Q: What does rev-vdW-DF2 give for monoclinic Bi$_{2}$S$_{2}$Te [No. 12]?
A: The V/N is 29 Å3/atom.

Q: What does MACE-MPA-0 (machine-learned potential) give for triclinic AuInTe$_{4}$ [No. 2]?
A: The Hill shear modulus is 13.26 GPa, the aggregate Young's modulus Y (VRH) is 34.70 GPa, the VRH Poisson's ratio is 0.309, the polycrystalline longitudinal sound velocity is 2.541 km/s, the aggregate shear-wave velocity V$_{S}$ is 1.336 km/s and the elastic Debye temperature θ$_{D}$ is 142.2 K.

Q: What does DFT (LDA) give for triclinic MnAsSe$_{4}$ [No. 2]?
A: The electronic DOS in a window of about ±0.4 eV centered on the Fermi energy is 0.402 states/eV per atom, the spin polarization near the Fermi level is 0.41 % and the maximum local spin moment is 2.750 μB.

Q: What does vdW-DF-C09 give for the (110) surface of BaCaZnAs2 [Cmc21] (16.7 Å film)?
A: The VBM depth below vacuum is 2.4 eV.

Q: What does hybrid DFT (HSE06) give for a neutral interstitial Kr atom (Kr$_{\mathrm{i}}$) in orthorhombic BaMg$_{2}$MnSe$_{4}$ [No. 63] (32-atom cell, from the pure elements) (remark: doubtful: it includes the strain energy of another functional's geometry)?
A: The formation energy is 2.7 eV.

Q: What does PET-OMat-S (machine-learned potential) give for a (110) slab of monoclinic Pt$_{3}$Si (13.6 Å film)?
A: The surface formation energy is 1.3 J/m^2.

Task: estimate the MACE-MPA-0 (machine-learned potential) result for MgLaGa2Al [I-4m2].
Answer: Hill shear modulus 43.09 GPa, aggregate Young's modulus Y (VRH) 106.6 GPa, elastic tensor component C$_{11}$ 116.6 GPa, elastic tensor component C$_{12}$ 39.57 GPa, elastic tensor component C$_{13}$ 46.25 GPa and elastic tensor component C$_{33}$ 111.8 GPa

Task: estimate the PBEsol+DMFT result for cubic Mg$_{2}$NiAg [No. 225].
Answer: largest long-lived d-shell local moment in the paramagnetic state 0.066 μB, max. instantaneous d moment 0.854 μB and QP mass enhancement 1.171

Task: estimate the hybrid DFT (HSE06) result for rhombohedral V$_{2}$CGe [No. 160].
Answer: theoretical band-gap energy 0.0 eV
As measured, V2CGe (MAX phase, P63/mmc) has a band gap of 0 eV (a metal, no gap).

Task: estimate the DFT (LDA) result for rhombohedral Sc$_{2}$AsO [No. 166].
Answer: electronic DOS in a window of about ±0.4 eV centered on the Fermi energy 0.395 states/eV per atom

Task: estimate the DFT (r2SCAN) result for Ti4TaFe5 [P4/mmm] (remark: doubtful).
Answer: lowest Γ-point phonon frequency excluding acoustic modes (imaginary reported as negative) 65.88 cm-1

Task: estimate the hybrid DFT (HSE06) result for a (010) slab of monoclinic In$_{2}$AlSb$_{3}$ [No. 8] (11.5 Å film).
Answer: theoretical band-gap energy 0.0 eV

Task: estimate the DFT-PBEsol result for a substitutional Se impurity at the N site (SeN) (site 2 of 2) in monoclinic AuAgC$_{4}$N$_{4}$ [No. 13] (1 in 16).
Answer: net μ$_{spin}$ per cell 1 μB and maximum local spin moment 0.197 μB

Q: What does DFT (LDA) give for triclinic bismuth monobromide (BiBr) [No. 2]?
A: The theoretical largest gap near E$_{F}$ is 0.343 eV and the theoretical ε(lowest unoccupied) − ε(highest occupied) is 0.343 eV.
In the lab, BiBr (C2/m) shows a band gap of 0.26 eV (4.2 K, scanning tunnelling spectroscopy away from step edges).

Task: estimate the DFT (LDA) result for the (100) surface of TiPtPdAu [I-4m2] (7.9 Å film).
Answer: theoretical band-gap energy 0.0 eV

Q: What does hybrid DFT (HSE06) give for a substitutional Sb impurity at the Mn site (SbMn) in rhombohedral MnIn$_{2}$GeO$_{6}$ [No. 146] (1 in 4) (remark: doubtful: it includes the strain energy of another functional's geometry)?
A: The ΔE$_{sub}$ is 4.7 eV.

Q: What does MEAM (force field) give for a (100) slab of tetragonal MoPt$_{4}$ [No. 87] (15.5 Å film)?
A: The surface formation energy is 2.6 J/m^2.

Task: estimate the vdW-DF-cx result for Ni substituting for Cu in NbCo2Cu [Fm-3m] (1 in 8).
Answer: electronic DOS in a window of about ±0.4 eV centered on the Fermi energy 0.718 states/eV per atom

Task: estimate the DFT (r2SCAN) result for orthorhombic Y$_{2}$Pt$_{4}$NiGa$_{3}$ [No. 21].
Answer: a-axis lattice constant 5.697 Å, lattice constant b 5.710 Å and unit-cell parameter c 10.94 Å

Q: What does DFT (r2SCAN) give for monoclinic Zr$_{6}$TiVN$_{2}$ [No. 8]?
A: The electronic DOS in a window of about ±0.4 eV centered on the Fermi energy is 0.905 states/eV per atom.

Q: What does DFT-PBEsol give for tetragonal Sc$_{4}$RuPd$_{3}$ [No. 123]?
A: The electronic DOS in a window of about ±0.4 eV centered on the Fermi energy is 0.548 states/eV per atom.

Task: estimate the HISS result for the (10-10) surface of MgNi4Ga3 [R-3m] (5.9 Å film).
Answer: electronic DOS in a window of about ±0.2 eV centered on the Fermi energy 0.348 states/eV per atom

Q: What does r²SCAN+SOC give for a (11-20) slab of rhombohedral RbErO$_{2}$ [No. 166] (3.4 Å film)?
A: The magnetization M is 0.7 μ_B/atom.

Task: estimate the DFT (LDA) result for monoclinic CdAlBiTe [No. 8].
Answer: theoretical band-gap energy 0.2 eV